DFT results

Ca3ZnO [Pm-3m] | r2SCAN, harmonic | r2SCAN maximum zone-center phonon frequency without the nonanalytic correction 287 1/cm | r2SCAN imaginary soft-mode frequency (most negative value, 0 if none) -38 1/cm | frequency of the lowest-lying optic mode at the Brillouin-zone centre (r²SCAN, imaginary taken as negative) 101 1/cm | upper limit of the r2SCAN phonon spectrum 345 1/cm | lowest wavenumber of the cell-doubling phonons calculated with r2SCAN (negative if imaginary) -38 1/cm
NbSe2 (niobium diselenide) [P6_3mc, no. 186] | r2SCAN, with independent particles | film k at 365 nm 1.15 | film refractive index at 365 nm 3.33
Sr4SnO6 [R-3c, no. 167] | DFT-r2SCAN | highest principal lattice thermal conductivity (LTC) at 300 K from an r2SCAN phonon BTE calculation 4.70 W m-1 K-1
CdAlSbS [R3m, no. 160] | DFT-HSE06 | calculated direct gap E_g^dir 1.05 eV
Na2PtC2 [P-3m1, no. 164] | r2SCAN+rVV10 | bulk modulus 58 GPa
Ho3VO6(11-23) [R-3, no. 148] | DFT-r2SCAN (remark: may be polar) | specific surface energy 1.38 J/m2
Ba3BiRuIrO9 [Cc, no. 9] | DFT-r2SCAN | absorption length at 30.4 nm (TDDFT) 18.9 nm | absorption length at 58.4 nm (TDDFT) 5.0 nm | R(30.4 nm) from TDDFT 1.17 % | R(58.4 nm) from TDDFT 15.9 %
Ni2AlGe3 [P-4m2] | DFT-r2SCAN | elastic shear modulus 53 GPa | Young's modulus (Y) 140 GPa
KTaO3 [Pm-3m] | r2SCANh | calculated direct gap E_g^dir 4.07 eV | calculated band gap with SOC 3.29 eV | crystallographic density D_x 7.06 g/cm3 | decomposition energy (negative if stable) -86 meV/atom; vs measured: smallest direct gap = 4.15 eV (295 K, spectroscopic ellipsometry), band gap = 3.4 eV, density = 7.022 g/cm³ (cubic perovskite, calculated from crystal structure)
calcium ferrite-type NaTi2O4 | r2SCAN, with independent particles | film k at 248 nm 1.20 | film refractive index at 248 nm 2.66
BaSc2Se4 [Fd-3m] | DD-r2SCANH with spin-orbit coupling | energy by which the lowest direct gap exceeds the band gap with the DD-r2SCANH functional 0.14 eV
Na2Cd2TeO6 [C2/m, no. 12] | BSE on r2SCAN | O K-edge linear dichroism 1.97 Mb | Bethe-Salpeter exciton binding energy E_b of the first O 1s absorption peak 0.9 eV